Sc3V7C8 (space group R-3m) by DFT-r2SCAN => magnetization M 0.00 μB/atom
NaY7Ag2Si6As4 (space group R3m), (10-14)-oriented surface by DFT-r2SCAN => γ_surf 1.01 J/m^2
Zr32O9N27 (space group P31m), (0001) surface by DFT-r2SCAN => γ_surf 1.90 J/m^2
OsSi2P4 (space group P1), (110)-oriented surface by DFT-r2SCAN (remark: may be polar) => γ_surf 1.53 J/m^2
K6PdPt(HSO3)2(SO3)2Cl4 (space group P1), start: r²SCAN by G0W0@r2SCAN => lowest direct E_g^QP (G0W0 from r2SCAN) 5.13 eV, energy of the minimum direct gap above E_g in r²SCAN-based G₀W₀ 0.02 eV
Ag8Ir8O27 (space group P-4m2) by DFT-r2SCAN (remark: the magnetic order is undecided) => magnetization M 0.04 μB/atom
Fe3Sn7 (space group Im-3m) by DFT-r2SCAN => formation energy per atom 0.23 eV per atom
Bi6CuZr6S19Cl5 (space group P21/m) by r2SCAN+rVV10 => magnetization M 0.00 μB/atom
DyY3S6 (space group P21/m) by DFT-HSE06 (remark: 4f levels left out) => computed lowest direct bandgap 1.38 eV, computed energy gap including spin-orbit interaction 1.37 eV
YInSe3 (space group R3m) by the study of doping limits (r2SCAN+rVV10, against HSE06's band edges) => n-type pinning energy below the CBM -0.42 eV, p-type doping limit relative to the valence band maximum 0.38 eV
alpha-zinc thioaluminate by DFT-HSE06 => computed lowest direct bandgap 3.50 eV, mass density 3.27 g/cc, E_compound − E_competing phases -32 meV/atom [measured: density = 3.306 g/cm³ (spinel, X-ray density)]
Hf8TaTlGa2C6Bi2 (space group R-3m) by r2SCAN+rVV10 => cell volume per atom 16.7 A^3/atom
Ra2Zr6N9 (space group P21/c) by DFT-r2SCAN => mass density 7.09 g/cc, E_compound − E_competing phases 10 meV/atom, cohesive energy (E_coh) 6.35 eV per atom, total density of states (TDOS) at E_F 0.30 per eV per atom
Sr4YAlO6Cl2 (space group Pmma), (001) surface by r2SCAN+rVV10 => ionisation potential from a semi-local functional 5.96 eV, electron affinity (semilocal DFT) 1.65 eV
CsVO2Cl2 (space group Pnma), (011)-oriented surface by r2SCAN+rVV10 => γ_surf 0.22 J/m^2
gallium(II) sulfide (GaS) (space group R3m) by DFT-HSE06 => computed lowest direct bandgap 2.51 eV [measured: GaS (P63/mmc): smallest direct gap = 2.92 eV (modulated reflectance at room temperature)]
La2RuCu2 (space group Cmcm), (010)-oriented surface by DFT-r2SCAN => work function φ 2.23 eV
Ni3AuN (space group Cmcm) by DFT-r2SCAN => magnetization M 0.00 μB/atom
Cs2TiTeS2 (space group Cmcm) by an optimally tuned hybrid (PBE-based) => tuned amount of Fock exchange in the short range 32.4 %, Wannier function spread (tuning orbital) 3.75 Å²
strontium pyroniobate (Sr2Nb2O7) (space group Fd-3m) by DFT-PBEsol => modulus of rigidity 94 GPa, Young's modulus of elasticity 234 GPa
SrAu2S2 (space group I41/amd) by DFT-HSE06 => computed lowest direct bandgap 2.42 eV, computed energy gap including spin-orbit interaction 2.15 eV
CaMg4Se5 (space group I4/m) by DFT-r2SCAN => modulus of rigidity 42 GPa, Young's modulus of elasticity 103 GPa
Ru4Ta3O14 (space group P42/mnm) by DFT-r2SCAN => modulus of rigidity 96 GPa, Young's modulus of elasticity 255 GPa
Pa2Ni9P (space group P-6m2) by DFT-r2SCAN => formation energy per atom -0.44 eV per atom
Al7Te8I3Cl2 (space group P1) by r2SCAN+D4 => modulus of rigidity 12 GPa, Young's modulus of elasticity 30 GPa
RuGa2Sb6 (space group P-1) by r2SCAN+rVV10 => modulus of rigidity 46 GPa, Young's modulus of elasticity 114 GPa
Ba5Nb2O9(O2) (space group C2/c) by DD-RSH-CAM with spin-orbit coupling => computed E_gap 5.63 eV
Sn5O8 (space group P21/c) by r2SCAN+rVV10 => mass density 6.52 g/cc, E_compound − E_competing phases 16 meV/atom, cohesive energy (E_coh) 4.87 eV per atom
lanthanum vanadate (LaVO4) (space group Cmce) by DFT-HSE06 => computed E_gap 4.65 eV [measured: LaVO4 (monoclinic monazite, P21/c): band gap = 3.5 eV (powder)]
Bi2OS2 (space group P4/nmm), (001)-oriented surface by r2SCAN+rVV10 => ionisation energy 5.13 eV
PtTe15O48 (space group R-3) by r2SCANh => cell volume per atom 11.4 A^3/atom
K6Li4O5 (space group P2221) by DFT-HSE06 => formation energy per atom -1.31 eV per atom